Calculated properties

We ran r2SCAN meta-GGA on BaC2 (No. 15) (remark: without LO-TO splitting) and found that its highest-frequency Γ mode without LO–TO splitting is 1897 1/cm. Measurements on BaC2 (I4/mmm) find a highest zone-centre phonon of 1831 cm⁻¹ (powder, Raman).

When Ga2SeS2 (No. 44) is calculated with r2SCAN meta-GGA (remark: without LO-TO splitting), the highest-frequency Γ mode without LO–TO splitting is 340 1/cm.

We ran r2SCAN meta-GGA on Bi4Ru2O11 (P-1) (remark: without LO-TO splitting) and found that its highest-frequency Γ mode without LO–TO splitting is 774 1/cm.

When BiGa2AlO6 (C2/c) is calculated with r2SCAN meta-GGA (remark: has imaginary modes; without LO-TO splitting), the highest-frequency Γ mode without LO–TO splitting is 907 1/cm.

When CaAgFeF6 (No. 102) is calculated with r²SCAN+U (remark: without LO-TO splitting), the highest-frequency Γ mode without LO–TO splitting is 550 1/cm.

When Y2ScCrS6 (No. 14) is calculated with r2SCAN meta-GGA (remark: without LO-TO splitting), the highest-frequency Γ mode without LO–TO splitting is 359 1/cm.

When BPSe4 (No. 23) is calculated with r²SCAN+rVV10 (remark: without LO-TO splitting), the highest-frequency Γ mode without LO–TO splitting is 648 1/cm.

When Ba2(CO3)F2 (Pbcn) is calculated with r2SCAN meta-GGA (remark: without LO-TO splitting), the highest-frequency Γ mode without LO–TO splitting is 1483 1/cm.